Within r²SCAN, the lead titanium iodide PbTiI6 (space group C2/c) is found to have an electronic dielectric permittivity εel (r2SCAN meta-GGA) of 7.43.
the strontium magnesium gallium nitride SrMg2Ga2N4 (space group P4/m) was studied in r²SCAN, where its electronic dielectric permittivity εel (r2SCAN meta-GGA) equals 5.49.
Within r²SCAN, Cu3Be2B3Te8 (space group Pc) is found to have an electronic dielectric permittivity εel (r2SCAN meta-GGA) of 9.48.
the scandium indium aluminum oxide ScInAl2O6 (space group Pna2_1) was studied in r²SCAN, where its electronic dielectric permittivity εel (r2SCAN meta-GGA) equals 3.60.
tetragonal SrC2 (space group I4/mmm) was studied in r²SCAN, where its electronic dielectric permittivity εel (r2SCAN meta-GGA) equals 3.36.
Within r²SCAN, AgCu2TaTe2S2 (space group Cmm2) is found to have an electronic dielectric permittivity εel (r2SCAN meta-GGA) of 6.58.
Within r²SCAN, the zinc beryllium telluride ZnBeTe2 (space group P-4m2) is found to have an electronic dielectric permittivity εel (r2SCAN meta-GGA) of 7.35.
the gallium sulfide Ga2S3 (space group R-3m) was studied in r²SCAN, where its electronic dielectric permittivity εel (r2SCAN meta-GGA) equals 8.37. As measured, Ga2S3 (γ, F-43m) has an electronic permittivity of 5.8 (298 K, infrared reflectivity).
Within r²SCAN, MoTe2OF5 (space group P-1) is found to have an electronic dielectric permittivity εel (r2SCAN meta-GGA) of 3.81.
ZrTeO4 (space group P2_1/c) was studied in r²SCAN, where its electronic dielectric permittivity εel (r2SCAN meta-GGA) equals 4.88.
reidite (ZrSiO4) was studied in r²SCAN, where its electronic dielectric permittivity εel (r2SCAN meta-GGA) equals 4.23. Experimentally, ZrSiO4 (zircon, I41/amd) has an electronic permittivity of 3.84 (at optical frequencies, approximate).
the indium chromium niobium oxide InCrNbO7 (space group P3) was studied in r²SCAN, where its electronic dielectric permittivity εel (r2SCAN meta-GGA) equals 4.56.
KBTeO5 (space group Pna2_1) was studied in r²SCAN, where its electronic dielectric permittivity εel (r2SCAN meta-GGA) equals 3.22.
Within r²SCAN, rhombohedral InSe is found to have an electronic dielectric permittivity εel (r2SCAN meta-GGA) of 7.22. In experiments on it, the electronic permittivity is 7.4 (in the basal plane).
the silver copper aluminum sulfide AgCuAl2S4 (space group I-4) was studied in r²SCAN, where its electronic dielectric permittivity εel (r2SCAN meta-GGA) equals 5.68.
Within r²SCAN, beta-Al2TiO5 is found to have an electronic dielectric permittivity εel (r2SCAN meta-GGA) of 3.83.
Within r²SCAN, RbLi6(BO3)2F (space group Pnma) is found to have an electronic dielectric permittivity εel (r2SCAN meta-GGA) of 2.36.
SbPS4 (space group P-1) was studied in r²SCAN, where its electronic dielectric permittivity εel (r2SCAN meta-GGA) equals 5.71.
Within r²SCAN, LiGe6(BF4)N6F6 (space group P-3) is found to have an electronic dielectric permittivity εel (r2SCAN meta-GGA) of 2.84.
the lithium lanthanum indium selenide Li2LaInSe4 (space group I-42m) was studied in r²SCAN, where its electronic dielectric permittivity εel (r2SCAN meta-GGA) equals 6.78.
Within r²SCAN, Li3Ga4AsTe6 (space group R3) is found to have an electronic dielectric permittivity εel (r2SCAN meta-GGA) of 7.74.
MgHfGe3O9 (space group P-1) was studied in r²SCAN, where its electronic dielectric permittivity εel (r2SCAN meta-GGA) equals 3.98.
Within r²SCAN, ordered Mg0.25Zn0.75O (space group P-43m) is found to have an electronic dielectric permittivity εel (r2SCAN meta-GGA) of 3.86.
Within r²SCAN, the sodium copper selenide NaCuSe (space group Pnma) is found to have an electronic dielectric permittivity εel (r2SCAN meta-GGA) of 4.75.
Li3Al3SbAsTe2Br2 (space group Pmm2) was studied in r²SCAN, where its electronic dielectric permittivity εel (r2SCAN meta-GGA) equals 5.39.
Within r²SCAN, HgCd2F6 (space group P-6) is found to have an electronic dielectric permittivity εel (r2SCAN meta-GGA) of 3.20.
Within r²SCAN, Lu2O2Te (space group Amm2) is found to have an electronic dielectric permittivity εel (r2SCAN meta-GGA) of 5.83.
the tantalum tungsten molybdenum oxide Ta2WMo2O14 (space group R-3m) was studied in r²SCAN, where its electronic dielectric permittivity εel (r2SCAN meta-GGA) equals 4.71.
the neodymium beryllium aluminum sulfide Nd3BeAlS7 (space group P6_3) was studied in r²SCAN, where its electronic dielectric permittivity εel (r2SCAN meta-GGA) equals 5.97.
Within r²SCAN, the copper beryllium gallium telluride CuBe2GaTe4 (space group I-4) is found to have an electronic dielectric permittivity εel (r2SCAN meta-GGA) of 8.65.
the cesium cadmium arsenide CsCdAs (space group P6_3/mmc) was studied in r²SCAN, where its electronic dielectric permittivity εel (r2SCAN meta-GGA) equals 12.66.
the calcium bismuth iodide Ca5Bi2I4 (space group P2/m) was studied in r²SCAN, where its electronic dielectric permittivity εel (r2SCAN meta-GGA) equals 5.59.